First-principles data

Calculations on ordered Hf0.75Zr0.25Mn2 [P3m1] with GGA-PBEsol yield a volume of 13.6 Å³ per atom.

With HSE, we obtain for SnGe2O6 (001) [C2/c] (5.3 Å thin film) an ionization potential (IP) of 7.86 eV.

With GGA-PBE, we obtain for the (010) surface of La2GaAl2As [Imm2] (8.7 Å film) a density of states N(E) averaged over approximately EF ± 0.2 eV of 0.560 states/eV per atom.

With GGA-PBEsol, we obtain for SrMg2FeH8 (10-10) [P-3m1] (3.9 Å thin film) (remark: doubtful) a theoretical energy band gap of 1.61 eV.

With HSE06@PBE, we obtain for InGaSeTe [R3m] (remark: doubtful: the step to a band edge, which was taken from another method's bands, may not hold here) a theoretical Eg^dir of 0.326 eV.

Calculations on a neutral H interstitial in RhPt [R-3m] (32-atom cell, Pt-rich) with GGA-PBE (remark: doubtful: it includes the strain energy of another functional's geometry) yield a defect formation enthalpy ΔHf of 0.70 eV.

Calculations on a sheet of BN [P-6m2] (2 layers) with rev-vdW-DF2 (remark: doubtful) yield an ionization potential (IP) of 6.03 eV.

Calculations on a neutral vacant Ta site in ordered Ta0.5Nb0.5C [R-3m] (28-atom cell, chemical potentials of the pure elements) with PET-MAD-S 1.6 (machine-learned potential) yield a defect formation enthalpy ΔHf of 3.92 eV.

With GGA-PBE, we obtain for HfMn5As4 [Cm] (remark: doubtful: it includes the strain energy of another functional's geometry) an energy of mixing ΔE_mix (reference states: Mn3As2 and Hf3As2, both in space group C2/m) of -35.86 meV/atom.

With PBE+D3, we obtain for ordered Mg0.5Cd0.5S (11-20) [P3m1] (12.2 Å thin film) (remark: doubtful: it includes the strain energy of another functional's geometry) a surface energy σ of 0.61 J/m^2.

With PET-MAD-S 1.6 (machine-learned potential), we obtain for Hg2ZnTe2S [Cm] a polycrystalline shear modulus in the Voigt-Reuss-Hill approximation of 17.00 GPa, a VRH-averaged elastic modulus E of 45.46 GPa, a maximum zone-centre vibrational frequency of the computational cell of 288.1 1/cm, an energy of mixing ΔE_mix (reference states: Hg2ZnTe3 and Hg2ZnS3, both in space group Imm2) of 20.91 meV/atom, a Poisson's ratio (Voigt–Reuss–Hill average) of 0.337 and a speed of sound (longitudinal, polycrystalline) of 3.135 km/s.

Calculations on NbMo (100) [P2/m] (3.7 Å thin film) with GGA-PBE yield a theoretical energy band gap of 0.00 eV.

Calculations on the (11-20) surface of PbCdTe2 [R-3m] (8.8 Å film) with GGA-PBE yield an ionization potential (IP) of 4.63 eV.

Calculations on In-site Mg (site 1 of 2) in ordered In0.8Al0.2As [I-4m2] (12.5% Mg doping) with GGA-PBEsol yield a unit cell dimension a of 4.205 Å, a unit-cell parameter c of 30.43 Å, a doped-site bond distance d_avg, averaged over the 4 nearest neighbours of 2.605 Å and an atomic volume change ΔΩ/Ω0 of -0.643 %.

With DFT-LDA, we obtain for the (100) surface of hafnium oxide (HfO2) [P42/nmc] (19.5 Å thin film) a mean nearest-neighbour (NN) spacing of 2.029 Å, a film thickness t from the outermost nuclear positions of 18.07 Å and a shortest interatomic distance of 1.990 Å.

With DFT-LDA, we obtain for As-site Si in paradamite (HZn2AsO5) (1 out of 4) a theoretical largest gap near EF of 2.486 eV and a theoretical HOMO-LUMO gap of 0.000 eV.

Calculations on Ca2SnP2Cl2 [Pm] with GGA-PBEsol yield a compression modulus of 32 GPa.

With PBEsol+D3(BJ), we obtain for Cs3Mg3BrCl8 [Cm] an enthalpy of formation of -2.30 eV atom⁻¹.

Calculations on InGaAlAs3 [P3m1] with PET-OMAD-S (machine-learned potential) yield a polycrystalline shear modulus in the Voigt-Reuss-Hill approximation of 30.50 GPa, a VRH-averaged elastic modulus E of 78.32 GPa, a c11 of 106.0 GPa, a c12 of 40.12 GPa, a c13 of 32.63 GPa and a c33 of 121.5 GPa.

With GGA-PBE, we obtain for the (11-20) surface of Nb3W2Mo [P3m1] (4.6 Å film) a surface energy σ of 2.62 J/m^2.

Calculations on W3Si2Ge4 [Fmm2] with SevenNet-l3i5 (machine-learned potential) yield a compression modulus of 196 GPa.

With GGA-PBEsol, we obtain for Co2AlSi2 [P-3m1] a volume of 12.2 Å³ per atom.

With r2SCAN+rVV10, we obtain for a sheet of Sn5ZnO6 [Pmm2] (1 layer) a theoretical Eg^dir of 2.911 eV.

Calculations on N substituting for O (2-fold site) in Sr2HfZrO6 [I4/m] (1 in 18) with GGA-PBE yield a net spin magnetization integrated over the cell of 1 μ_B and a maximum spin magnetic moment on a single atom of 0.561 μ_B.

With GGA-PBEsol, we obtain for the (110) surface of rock-salt SrSe [Fm-3m] (19.7 Å film) an electron affinity of 2.42 eV. Experimentally, SrSe (Fm-3m) has an electron affinity of 1.77 eV (temperature dependence of conductivity and thermionic emission).

With GGA-PBE, we obtain for Zr2CO (10-10) [R-3m] (3.8 Å thin film) a density of states N(E) averaged over approximately EF ± 0.2 eV of 0.587 states/eV per atom.

Calculations on a (001) thin film of Hf2Au (thickness ≈ 12 Å, Zr substituted for the outermost Hf) with GGA-PBE yield a density of states N(E) averaged over approximately EF ± 0.2 eV of 1.133 states/eV per atom.

With GGA-PBEsol, we obtain for a neutral vacant P site in BaPd2PAs [P4/mmm] (30-atom simulation cell) (remark: doubtful) a density of states N(E) averaged over approximately EF ± 0.4 eV of 0.478 states/eV per atom.

With r2SCAN+rVV10, we obtain for an atomically thin sheet of Ge2Sc2Se5 [P-3m1] (1L) an ionization potential (IP) of 6.05 eV.

With GGA-PBEsol, we obtain for a neutral vacant Sb site in magnesium antimonide (Mg3Sb2) [P-3m1] (45-atom cell, Sb-rich growth conditions) (remark: doubtful) a defect formation enthalpy ΔHf of 2.21 eV.

Calculations on the (11-20) surface of LaLuO3 [P3m1] (5.6 Å film) with PBE0@PBE yield an electron affinity of 0.96 eV.

Calculations on TbAl4 [Imma] with r²SCAN (remark: doubtful) yield a density of states N(E) averaged over approximately EF ± 0.4 eV of 0.754 states/eV per atom and a spin polarisation of the electronic states near the Fermi level of -64.55 %.